Ge10SiC [Cm], at 1 GPa
functional: PET-OMAD-S (machine-learned potential)
atomic volume: 20 Å3/atom

Ga4PAsSb2 [Amm2, no. 38], under 0.5 GPa
functional: r2SCAN
threshold energy for strong absorption (10 per micrometer): 1.789 eV
reflectance at 589 nm: 38.67 %
refractive index n (λ = 589 nm): 4.116
absorption index k at 589 nm: 0.821
refractive index n (λ = 193 nm): 1.135
absorption index k at 193 nm: 2.547

C6H2Cl2O4 [P21/c, no. 14], under 3 GPa
functional: HSE06+D3(BJ)
computed min. direct gap: 1.832 eV
reciprocal of the direction-averaged inverse hole effective mass: 2.339 m₀

Zn4Be3S5Se2 [R3m, no. 160]
functional: r2SCAN
computed electronic band gap: 3.3 eV

Si2H2Cl4 [P21/c, no. 14]
functional: rMS-RPBEl
remark: doubtful
reciprocal of the direction-averaged inverse hole effective mass: 6.523 m₀

Pb3Ca [Pm-3m, no. 221]
functional: PET-OMat-S (machine-learned potential)
atomic volume: 31 Å3/atom
observed: volume 29.25 Å³/atom (diffraction)

Cd4OS3 [Pmn21, no. 31]
functional: LAK
reciprocal of the direction-averaged inverse hole effective mass: 0.470 m₀

Al4CdAs2P2S [Pm, no. 6], (001) biaxial strain, ε = +0.75%
functional: r2SCAN
ΔE vs. the undeformed cell: 1.224 meV atom⁻¹
mean in-plane normal stress in the tension-positive convention: 1.223 GPa

Al5Mo [P6322, no. 182]
functional: PET-MAD-S 1.6 (machine-learned potential)
E_form: -0.3 eV atom⁻¹

NiFe7 [Cmmm, no. 65], (001) biaxial strain, ε = +2.4%
functional: PBEsol
maximum first-shell bond length around nickel: 2.471 Å
out-of-plane strain normal to (001): -1.869 %

SnSi6C3Ge4 [R3m, no. 160]
functional: PET-MAD-S 1.6 (machine-learned potential)
atomic volume: 17 Å3/atom

InF3 [R-3c, no. 167], (0001) biaxial strain, ε = -3%
functional: PBE0@PBE
computed min. direct gap: 7.190 eV
observed: unstrained InF3 (R-3c): band gap 8.2 eV

C8H2F4S4 [C2/m, no. 12], under 4.5 GPa
functional: rVV10
atomic volume: 13 Å3/atom

ZnTe [P6422, no. 181], under 2 GPa
functional: PBEsol
reciprocal of the direction-averaged inverse hole effective mass: 0.133 m₀
observed: ZnTe (phase not stated) at ambient pressure: hole mass 0.6 m_e (weighted average)

SnZr2C MAX phase
functional: PBEsol
D(E) averaged from about 0.2 eV below to about 0.2 eV above E_F: 0.403 states/eV per atom
G_H: 90.43 GPa
VRH-averaged elastic modulus E: 223.2 GPa
elastic stiffness c11: 250.4 GPa
elastic stiffness c12: 67.08 GPa
elastic stiffness c13: 93.46 GPa
observed: Young's modulus 178 GPa (211 MAX phase)

simple cubic Bi [Pm-3m]
functional: PBEsol
atomic volume: 34 Å3/atom
observed: Bi (R-3m): volume 35.39 Å³/atom (diffraction)

Ti8FeCo3In4 [P1], at 8 GPa
functional: r2SCAN
maximum first-shell bond length around indium: 3.067 Å
volume change: -5.987 %

Al3B2Sb5 [I-4m2]
functional: HSE06
computed electronic band gap: 0.7 eV

N-Nb2O5
functional: r2SCAN+D3(BJ)-ATM
atomic volume: 14 Å3/atom
observed: Nb2O5 (C2/c): volume 11.91 Å³/atom (diffraction)

PtLaSbO6 [P-31m, no. 162]
functional: SevenNet-0 (machine-learned potential)
bulk modulus B_0: 107 GPa

Al3PtCu2 [P4/mmm, no. 123]
functional: SevenNet-l3i5 (machine-learned potential)
E_form: -0.5 eV atom⁻¹

Ta3Sb2 [R-3m, no. 166]
functional: PBEsol
frequency of the lowest Γ-point optical mode (negative values denote imaginary frequencies): 46.84 cm-1

Ca8BiAsTe4Br2 [C222]
functional: r2SCAN
reciprocal of the direction-averaged inverse hole effective mass: 0.382 m₀

Ga4As3Bi [P-43m, no. 215]
functional: GFN1-xTB (tight binding)
atomic volume: 27 Å3/atom

Cu3SrBa2As3 [R32, no. 155], R32 site ordering, fraction of unlike pairs = 58%
functional: PBEsol
D(E) averaged from about 0.4 eV below to about 0.4 eV above E_F: 0.298 states/eV per atom
E − E(R32 order, 67% unlike pairs): -1.409 meV atom⁻¹

SO3 [P21/c, no. 14], (001) biaxial strain, ε = +3%
functional: SCAN
threshold energy for strong absorption (10 per micrometer): 6.889 eV
reflectance at 589 nm: 6.516 %
refractive index n (λ = 589 nm): 1.685
absorption index k at 589 nm: 0.000
refractive index n (λ = 193 nm): 2.057
absorption index k at 193 nm: 0.009

Cu3Au-type Pt3Ti, under uniaxial strain of +1% in the [001] direction
functional: HSE06
Fermi velocity averaged over the Fermi surface: 3.602 10⁵ m/s
ΔE vs. the undeformed cell: 1.016 meV atom⁻¹
uniaxial normal stress (compression negative): 2.311 GPa

C24H28N2O4 [C2/c, no. 15], under 2 GPa
functional: HSE06+D3(BJ)
m_e*: 1.34 m₀

Cu4Ag3 [I4/mmm, no. 139]
functional: r2SCAN+D3(BJ)
computed electronic band gap: 0.0 eV

Ti2CoS4 [C2/m, no. 12]
functional: BEEF-vdW
E_form: -1.2 eV atom⁻¹

MnS6F2 [C2/m, no. 12], FM
functional: HSE06
net spin moment: 0.6 μ_B/atom

Ga2In2LuN5 [Immm, no. 71]
functional: SevenNet-0 (machine-learned potential)
atomic volume: 12 Å3/atom